{"compound": "Rb2Y2ZrSe6", "space_group": "C2/m", "method": "r²SCAN+rVV10", "volume [Å³/atom]": 31}
{"compound": "YZr3Ir2", "space_group": "Pmc21", "method": "r2SCAN meta-GGA", "volume [Å³/atom]": 21}
{"compound": "Rb2GeCl4F2", "space_group": "C2/m", "method": "r²SCAN+rVV10", "volume [Å³/atom]": 24}
{"compound": "Cs8P2S", "space_group": "Immm", "method": "r²SCAN+rVV10", "volume [Å³/atom]": 41}
{"compound": "Sr4FeSnO8", "space_group": "P4/mmm", "method": "r²SCAN+U", "volume [Å³/atom]": 14}
{"compound": "NpNiAsN", "space_group": "P4/nmm", "method": "r2SCAN meta-GGA", "volume [Å³/atom]": 16}
{"compound": "RbSr2IrO5", "space_group": "Immm", "method": "r2SCAN meta-GGA", "volume [Å³/atom]": 15}
{"compound": "CeNiCl6", "space_group": "P-31m", "method": "r²SCAN+U+rVV10", "volume [Å³/atom]": 27}
{"compound": "Ti4FeN2", "space_group": "Cmcm", "method": "r2SCAN meta-GGA", "volume [Å³/atom]": 12}
{"compound": "Zr6RuSe2", "space_group": "P-62m", "method": "r2SCAN meta-GGA", "volume [Å³/atom]": 20}
{"compound": "LaCu2Ga", "space_group": "P63/mmc", "method": "r2SCAN meta-GGA", "volume [Å³/atom]": 20}
{"compound": "YSc5Zn4", "space_group": "P4/mmm", "method": "r2SCAN meta-GGA", "volume [Å³/atom]": 21}
{"compound": "AgCuRuF6", "space_group": "P42nm", "method": "r2SCAN meta-GGA", "volume [Å³/atom]": 14}
{"compound": "Ba2InZrSe5", "space_group": "Cmc21", "method": "r²SCAN+rVV10", "volume [Å³/atom]": 29}
{"compound": "AgCuCd2F8", "space_group": "P-1", "method": "r2SCAN meta-GGA", "volume [Å³/atom]": 13}
{"compound": "LiFe2I6", "space_group": "C2/c", "method": "r²SCAN+U+rVV10", "volume [Å³/atom]": 38}
{"compound": "Gd2CrN2H2", "space_group": "I4/mmm", "method": "r2SCAN meta-GGA", "volume [Å³/atom]": 11}
{"compound": "Ba4HfIr3O12", "space_group": "R-3m", "method": "r2SCAN meta-GGA", "volume [Å³/atom]": 14}
{"compound": "PrSbO4", "space_group": "P21/c", "method": "r2SCAN meta-GGA", "volume [Å³/atom]": 14}
{"compound": "LiAc2BiO6", "space_group": "P21/c", "method": "r2SCAN meta-GGA", "volume [Å³/atom]": 14}
{"compound": "Ag6(PF6)F6", "space_group": "R-3", "method": "r2SCAN meta-GGA", "volume [Å³/atom]": 15}
{"compound": "YMg2Bi2", "space_group": "P-3m1", "method": "r²SCAN+rVV10", "volume [Å³/atom]": 29}
{"compound": "La2RuRh3Sb4", "space_group": "P-4m2", "method": "r2SCAN meta-GGA", "volume [Å³/atom]": 22}
{"compound": "C5H6N2O4", "space_group": "P-1", "method": "r²SCAN+rVV10", "volume [Å³/atom]": 9, "experimental value": "volume = 9.88 Å³/atom (293 K, diffraction)"}
{"compound": "Ba2PuAmO6", "space_group": "Fm-3m", "method": "r2SCAN meta-GGA", "volume [Å³/atom]": 17}
{"compound": "SrLaTi2O6", "space_group": "I-42m", "method": "r²SCAN+U", "volume [Å³/atom]": 12}
{"compound": "Ca3MgPa2N6", "space_group": "C2/m", "method": "r2SCAN meta-GGA", "volume [Å³/atom]": 15}
{"compound": "AgCd(SO4)2", "space_group": "C2/m", "method": "r2SCAN meta-GGA", "volume [Å³/atom]": 13}
{"compound": "Mo3N2", "space_group": "R-3c", "method": "r2SCAN meta-GGA", "volume [Å³/atom]": 11}
{"compound": "Ra2MnTaO6", "space_group": "I4/mmm", "method": "r²SCAN+U", "volume [Å³/atom]": 14}
{"compound": "FrCoP", "space_group": "C2/m", "method": "r²SCAN+rVV10", "volume [Å³/atom]": 31}
{"compound": "La3Pd7Si4", "space_group": "C2/m", "method": "r2SCAN meta-GGA", "volume [Å³/atom]": 19}